First-principles data

Co-Fe compound CoFe (Pm3̄m, no. 221), +1% uniaxial strain parallel to [111] | EAM (force field) | strain energy per atom: 1.069 meV/atom | uniaxial stress (+ tensile, − compressive): 2.957 GPa
Ge₃Si₃N₈ (P6̄, no. 174), +2% uniaxial strain parallel to [0001] | PBEsol | calculated Eg: 3.02 eV
YPt2Si2 (P4/nmm) | PBEsol | cell volume per atom: 16.9 Å^3/atom
Al₂SeS, sheet, biaxial in-plane strain ε = +1% | HSE06@PBE | calculated Eg: 2.79 eV
barium iron hafnium oxide (BaFe₂HfO₆) (R32, no. 155) | r2SCAN | cell volume per atom: 12.1 Å^3/atom
AlIn₇P₂As₆ (Pm, no. 6), P = 2 GPa | LDA | calculated Eg: 0.20 eV
Ta-Mo-Ru-Co compound Ta₄Mo₂RuCo (R3̄m, no. 166) | PBEsol | total magnetic moment per atom: 0.15 Bohr magnetons per atom
Al-Cu compound Al₂Cu (P3̄m1, no. 164), +2% biaxial strain in (0001), no Poisson relaxation | WC | electronic DOS in a window of about ±0.2 eV centered on the Fermi energy: 0.238 states/eV per atom | Fermi-surface average of vF: 10.16 10⁵ m/s | average in-plane normal stress (+ tensile, − compressive): 4.002 GPa
Al₄TeSe₂S (P3m1, no. 156) | LDA | conduction-band effective mass: 0.52 mₑ
rocksalt silver monofluoride, +1% biaxial strain in (110), no Poisson relaxation | r2SCAN | calculated Eg: 0.00 eV [experiment: unstrained AgF (Fm-3m): band gap 2.8 eV (4.8 K)]
Zn₅PbSTe₅ (P3m1, no. 156) | PBEsol | cell volume per atom: 28.6 Å^3/atom
Au-Ag-Pb compound AuAgPb₃ (C2, no. 5) | r2SCAN | ρ_calc: 11.72 g/cm³ | average nearest-neighbour interatomic distance: 2.928 Å | a-axis length: 11.33 Å | unit cell dimension b: 6.790 Å | lattice constant c: 6.956 Å | β (conventional cell): 101.1 °
Hf-Cu compound HfCu (Pm3̄m, no. 221) | PW91 (remark: doubtful: it includes the strain energy of another functional's geometry) | formation energy per atom: -0.09 eV atom⁻¹
Mg₄I₅Br₃, sheet | PBEsol | valence band maximum below the vacuum level: 6.43 eV
GeSi2O6 (C2), +2.4% uniaxial strain along [100] | HSE03 | calculated Eg: 6.33 eV
NaLaSn2O6 (Fm-3m) | LDA | conduction-band effective mass: 0.24 mₑ
MgPtO2 (R-3m) | PBEsol | calculated Eg: 0.00 eV
Ru-Ni-Cu-Al compound RuNiCuAl₃ (Cmcm, no. 63) | LDA | electronic DOS in a window of about ±0.4 eV centered on the Fermi energy: 0.446 states/eV per atom
Ge₄S₃Se (Cmmm, no. 65) | PBE | formation energy per atom: -0.24 eV atom⁻¹
Pt2Ge (P63/mmc), at 4.5 GPa | PBEsol | electronic DOS in a window of about ±0.2 eV centered on the Fermi energy: 0.577 states/eV per atom
hafnium zirconium selenide (Hf₂ZrSe₆), sheet, biaxial in-plane strain ε = +3% | SevenNet-l3i5 (machine-learned potential) | strain energy per atom: 15.81 meV/atom | avg. in-plane σ2D (tension > 0): 1.925 N/m
CoNbSi2 (Pmmm), on the lattice of CoVSi2 | r2SCAN | total magnetic moment per atom: 0.00 Bohr magnetons per atom
Ga2AlN3 (P3m1) | WC | calculated Eg: 2.19 eV [experiment: Ga2AlN3 (alloy, P63mc): band gap 4.09 eV (film, photoluminescence peak)]
PbSb (Fm-3m) | WC (remark: without LO-TO splitting) | highest optical phonon frequency at Γ: 82 cm⁻¹
Fe-Co-Ni compound FeCoNi₂ (Pmmm, no. 47), cell parameters taken from FeCoPt₂ | PBEsol | electronic DOS in a window of about ±0.2 eV centered on the Fermi energy: 1.064 states/eV per atom | Fermi-surface average of vF: 2.482 10⁵ m/s | spin polarization near the Fermi level: -67.81 % | highest spin moment of any atom: 2.957 Bohr magnetons | direction-averaged Drude plasma frequency: 5.731 eV | product of resistivity and electron mean free path, averaged over directions: 9.158 10⁻¹⁶ Ω m²
Al₃Ga₂P₃As₂ (R3m, no. 160), -0.75% equibiaxial strain in (0001) | GFN1-xTB (tight binding) | cell volume per atom: 21.8 Å^3/atom
strontium magnesium cobalt oxide (Sr₃MgCoO₆) (R3̄c, no. 167), ISPIN = 1 | PBEsol | a-axis length: 9.474 Å | lattice constant c: 10.69 Å | ρ_calc: 5.300 g/cm³ | average nearest-neighbour interatomic distance: 2.082 Å
Pt-Pd compound PtPd (I4₁/amd, no. 141) | PET-OMAD-S (machine-learned potential) | cell volume per atom: 14.7 Å^3/atom
zirconium triselenide (P2₁/m, no. 11), +1% uniaxial strain parallel to [010] | GFN1-xTB (tight binding) | cell volume per atom: 22.1 Å^3/atom [experiment: unstrained ZrSe3 (P21/m): volume 23.89 Å³/atom (diffraction)]
cubic PbHfO3 (Pm-3m) | LDA | formation energy per atom: -2.89 eV atom⁻¹
NbAl2 (I4/mmm) | PBE | cell volume per atom: 16.5 Å^3/atom
indium gold oxide (In₃Au₅O₄) (Cm, no. 8) | rev-vdW-DF2 | formation energy per atom: -0.23 eV atom⁻¹